DFT results

At the LAK level, SrCa3Zn2N4 in Amm2 (+1.5% biaxial strain in the (001) plane) shows a computed band gap of 1.2 eV.
According to PBE+U, tetragonal CuMnTaO$_4$ in P4$_3$22 has a cell volume per atom of 13 Å³ per atom.
At the PBEsol level, trigonal In$_6$PAs$_3$Sb$_2$ in P3m1 (+2.4% biaxial strain in the (0001) plane, other dimensions held) shows a computed band gap of 0.0 eV.
At the PBE level, rhombohedral NaLi$_6$BiO$_6$ in R$\bar{3}$m shows a ΔH$_f$ of -1.7 eV atom⁻¹.
According to PET-OMAD-S (machine-learned potential), trigonal Hf$_2$ZrBC$_2$ in P3m1 (-1% uniaxial strain along [0001]) has a cell volume per atom of 13 Å³ per atom.
According to PBE, tetragonal ordered CoGe$_{0.5}$Si$_{0.5}$ in P4/mmm has a theoretical density of 7.762 g/cc, an average nearest-neighbor distance ⟨d$_{NN}$⟩ of 2.476 Å, an a-axis length of 4.047 Å, a unit-cell edge length c of 2.855 Å and an average nearest-neighbor distance at the 8-coordinate Co site of 2.476 Å.
According to PBEsol, orthorhombic Co$_2$PtPdNi$_4$ in Pmmm has a theoretical density of 11.69 g/cc, an average nearest-neighbor distance ⟨d$_{NN}$⟩ of 2.537 Å, an a-axis length of 3.588 Å, a b of 3.608 Å, a unit-cell edge length c of 7.181 Å and an average nearest-neighbor distance at the 12-coordinate Co site of 2.542 Å.
According to r2SCAN, orthorhombic CdHgZnTe$_3$ in Imm2 (-1.5% biaxial strain in the (001) plane) has a cell volume per atom of 33 Å³ per atom.
According to LDA, rhombohedral C in R$\bar{3}$m (+1% biaxial strain in the (0001) plane) has a cell volume per atom of 9 Å³ per atom. Experimentally, unstrained C (Fd-3m) has a volume of 5.67 Å³/atom (303 K, diffraction).
At the r2SCAN level, a nanosheet of HfSeTe shows an ionization energy of 5.0 eV.
According to PBEsol, CsLaTi2Se6 in P-6m2 has an electronic DOS in a window of about ±0.2 eV centered on the Fermi energy of 0.364 states/eV per atom.
According to r2SCAN, cubic CoZrF6 in Fm-3m (remark: doubtful: the cells may differ in a second way, such as a distortion that only some of them made, so their differences needn't come from the stated change) has a minimum distance from Zr to its nearest neighbors of 2.013 Å.
At the r2SCAN level, simple cubic Ge in Pm-3m shows a cell volume per atom of 19 Å³ per atom. As measured, Ge (Fd-3m) has a volume of 22.64 Å³/atom (298 K, diffraction).
According to PET-MAD-S 1.6 (machine-learned potential), monoclinic ordered Hf$_{0.5}$Ti$_{0.5}$MoC$_2$ in C2/m (-3% uniaxial strain along [010]) has a cell volume per atom of 11 Å³ per atom.
At the GFN1-xTB (tight binding) level, trigonal ordered Ga$_{0.5}$Al$_{0.5}$P in P3m1 shows a G$_H$ of 37.55 GPa, a Hill Young's modulus E$_H$ of 95.24 GPa, an elastic stiffness c11 of 123.3 GPa, an elastic stiffness c12 of 47.00 GPa, an elastic stiffness c13 of 32.56 GPa and an elastic stiffness c33 of 145.2 GPa.
At the PBEsol level, Ru3Co2NiCu2 in C222 shows a ΔH$_f$ of 0.2 eV atom⁻¹.
According to SevenNet-0 (machine-learned potential), cubic Fe$_2$RhCo in Fm$\bar{3}$m has a cell volume per atom of 13 Å³ per atom.
At the PBEsol level, tetragonal Sr$_2$TiSnO$_6$ in P4/mcc shows a theoretical density of 5.821 g/cc, an average nearest-neighbor distance ⟨d$_{NN}$⟩ of 2.095 Å, an a-axis length of 5.569 Å and a unit-cell edge length c of 8.054 Å.
According to PBE, InAlN2 in Cm (remark: without LO-TO splitting) has a top zone-centre optical mode of 681 1/cm.
At the r2SCAN level, PtNi3GeSi3 in Pm (+2% uniaxial strain along [100], other dimensions held) shows an electronic DOS in a window of about ±0.2 eV centered on the Fermi energy of 0.282 states/eV per atom, an E(ε) − E(0) of 4.400 meV/atom and a uniaxial tensile stress (negative in compression) of 5.363 GPa.
According to r2SCAN, cubic Ag2O in Pn-3m has a cell volume per atom of 18 Å³ per atom. When it is measured, the volume is 17.50 Å³/atom (diffraction).
According to PBEsol+D3, a sheet of PbHgSe2 (remark: doubtful) has an ionization energy of 5.8 eV.
According to vdW-DF-C09, TaZrRuN3 in P-6 (remark: doubtful: it includes the strain energy of another functional's geometry) has a ΔH$_f$ of -0.9 eV atom⁻¹.
According to PBE, Na3Ag2F5 in Immm (+2% uniaxial strain along [001]) has a longest center-to-vertex distance in the Na coordination polyhedron of 2.444 Å and a mean ε$_{trans}$ of -0.733 %.
According to PBEsol+D3(BJ), orthorhombic ordered In$_{0.25}$Ga$_{0.25}$Al$_{0.5}$N in Ama2 (remark: doubtful: it includes the strain energy of another functional's geometry) has a ΔH$_f$ of -1.1 eV atom⁻¹.
According to CHGNet 0.3.0 (machine-learned potential), Nb3GeS4O in P-6m2 has a lowest zone-center optical phonon frequency (negative if imaginary) of 72.68 1/cm.
At the LDA level, trigonal PbZnSSe in P3m1 (on the lattice of PbCdSSe) shows a m$_e$* of 0.38 m₀.
According to PBE, trigonal Pb$_2$HgSTe$_2$ in P3m1 has a cell volume per atom of 41 Å³ per atom.
According to PBEsol, spinel CdGa2O4 in Fd-3m (-0.5% biaxial strain in the (001) plane) has an E(ε) − E(0) of 0.404 meV/atom and an average in-plane stress (tensile positive) of -0.857 GPa.
At the rigid-ion Morse (force field) level, BaSr2O3 in P-3m1 (-1% uniaxial strain along [0001]) (remark: without LO-TO splitting) shows a top zone-centre optical mode of 454 1/cm.
According to r2SCAN, Ba3HfTi2O9 in Pmm2 has a longest center-to-vertex distance in the Hf coordination polyhedron of 2.108 Å.
According to MACE-MPA-0 (machine-learned potential), monoclinic CuAl$_3$ in C2/m (-1.2% uniaxial strain along [100]) has a cell volume per atom of 15 Å³ per atom.